Calculated properties

| Compound | Space group | Theory | Result | experiment |
|---|---|---|---|---|
| BeB2C2 | Pmmn, No. 59 | r2SCAN | calculated Eg^dir 0.98 eV | - |
| KSb3O4Cl2 | Amm2, No. 38 | HSE06 | calculated Eg^dir 3.26 eV | - |
| VB2O4 | C2/c, No. 15 | r2SCAN+U+rVV10 | calculated Eg^dir 3.70 eV | - |
| Sc2O3 | R-3c | HSE06 | calculated Eg^dir 6.18 eV | Sc2O3 (cubic, Ia-3): band gap = 6.0 eV |
| ReAlGe | P4/nmm, No. 129 | HSE06 | calculated Eg^dir 1.38 eV | - |
| Li2MgSi | P-43m, No. 215 | HSE06 | calculated Eg^dir 0.59 eV | - |
| BaTa2O6 | P-31m, No. 162 | HSE06 | calculated Eg^dir 6.12 eV; calculated electronic band gap Eg with SOC included 5.94 eV; calculated density 7.01 g/cm³; E_compound − E_competing phases -54 meV/atom | BaTa2O6 (hexagonal, P6/mmm): density = 7.65 g/cm³ (experimental density); BaTa2O6 (orthorhombic): band gap = 4.1 eV; BaTa2O6 (tetragonal, P4/mbm): band gap = 3.8 eV |
| AlSiTe3 | P-31m, No. 162 | HSE06+D3 | calculated Eg^dir 1.69 eV; calculated electronic band gap Eg with SOC included 1.27 eV; calculated density 5.39 g/cm³; E_compound − E_competing phases -62 meV/atom | - |
| ZnBe2Te3 | Cc, No. 9 | HSE06 | calculated Eg^dir 3.14 eV | - |
| Ag2BiO3 | Pnn2, No. 34 | HSE06 | calculated Eg^dir 1.86 eV; calculated density 8.56 g/cm³; E_compound − E_competing phases 14 meV/atom | band gap = 1.25 eV (orthorhombic Pnn2, ceramic, spectroscopic ellipsometry) |
| Na2Mo2O7 | Cmce | HSE06 | calculated Eg^dir 4.73 eV; calculated density 3.64 g/cm³; E_compound − E_competing phases -26 meV/atom | density = 3.53 g/cm³ (orthorhombic) |
| YS2 | C2/m, No. 12 | HSE06 | calculated Eg^dir 3.13 eV | - |
| Ba2In2O5 | Ima2, No. 46 | HSE06 | calculated Eg^dir 2.29 eV; calculated electronic band gap Eg with SOC included 2.29 eV; calculated density 6.36 g/cm³; E_compound − E_competing phases -6 meV/atom | optical gap = 2.94 eV (at an unstated temperature, by diffuse reflectance spectroscopy, on a polycrystal) |
| PbLu2Se4 | Pnma, No. 62 | r2SCAN | calculated Eg^dir 2.24 eV; calculated electronic band gap Eg with SOC included 1.64 eV | - |
| CuHg2AlS4 | I-42m, No. 121 | HSE06 | calculated Eg^dir 1.44 eV | - |
| ordered InAs0.25P0.75 | Amm2, No. 38 | r2SCANh | calculated Eg^dir 1.22 eV; calculated electronic band gap Eg with SOC included 1.16 eV; calculated density 4.97 g/cm³; E_compound − E_competing phases 5 meV/atom | - |
| chalcopyrite BeSiAs2 | I-42d, No. 122 | HSE06 | calculated Eg^dir 1.64 eV | - |
| La2B8O15 | P2/c, No. 13 | HSE06 | calculated Eg^dir 7.12 eV; calculated electronic band gap Eg with SOC included 7.13 eV | - |
| MnAs2O6 | P-31m | HSE06 | calculated Eg^dir 3.76 eV | - |
| Mg6SiO8 | Fm-3m, No. 225 | HSE06 | calculated Eg^dir 6.86 eV | - |
| O'3-NaNiO2 | - | r2SCAN+U | calculated Eg^dir 1.03 eV | - |
| AgZn2GaTe4 | I-42m | HSE06+D3 | calculated Eg^dir 1.87 eV; calculated density 5.99 g/cm³; E_compound − E_competing phases 4 meV/atom | - |
| CdMn2Cl6 | P-31m, No. 162 | HSE06 | calculated Eg^dir 4.79 eV; calculated electronic band gap Eg with SOC included 4.62 eV | - |
| MgMnGa4Se8 | P-4, No. 81 | HSE06 | calculated Eg^dir 2.83 eV | - |